Simulation summary

Q: What does GW (G0W0@PBE) give for VTl$_{3}$Se$_{4}$ (space group I-43m)?
A: The calculated band gap is 2.43 eV.

Q: What does optB88-vdW give for MnP-type PdSi (space group Pnma)?
A: The calculated band gap is 0.00 eV.
Experiment gives it a band gap of 0 eV (B31, a metal, no gap).

Task: estimate the PBE result for the (110) face of anatase titanium dioxide (thickness t = 5.3 Å).
Answer: calculated band gap 2.87 eV
Experiment gives bulk TiO2 (anatase, I41/amd) a band gap of 3.2 eV (bulk value).

Task: estimate the PBEsol result for a (10-10)-oriented film of zirconium (Zr) (approx. thickness 11 Å, Nb instead of the outermost Zr).
Answer: calculated band gap 0.00 eV

Task: estimate the PW91 result for the (110) face of BiInIr (space group F-43m) (thickness t = 11.4 Å).
Answer: calculated band gap 0.00 eV

Q: What does TPSS give for a (110) film of MgO (about 12 Å thick, with Zn for the outermost Mg)?
A: The calculated band gap is 1.47 eV.

Q: What does PBE give for the (100) face of MnP-type cobalt monophosphide (thickness t = 10.0 Å)?
A: The calculated band gap is 0.00 eV.

Q: What does LAK give for a two-dimensional (2D) nanosheet of BiSb$_{3}$Te$_{6}$ (space group Pm) (2 layers thick)?
A: The calculated band gap is 0.55 eV.
When bulk BiSb3Te6 (alloy, R-3m) is measured, the band gap is 0.17 eV (FTIR absorption edge).

Task: estimate the HSE06@PBE result for a two-dimensional (2D) nanosheet of Ga$_{4}$In$_{4}$Se$_{3}$STe$_{4}$.
Answer: calculated band gap 2.17 eV

Task: estimate the PBE result for a two-dimensional (2D) nanosheet of Zn$_{2}$MnMgCl$_{8}$.
Answer: calculated band gap 2.15 eV

Task: estimate the HSE06@PBE result for Al$_{2}$SbAs (space group P-4m2).
Answer: calculated band gap 1.29 eV

Q: What does HSE06 give for the (100) face of InSc$_{2}$Y$_{2}$N$_{5}$ (space group C2/m) (thickness t = 14.4 Å)?
A: The calculated band gap is 0.23 eV.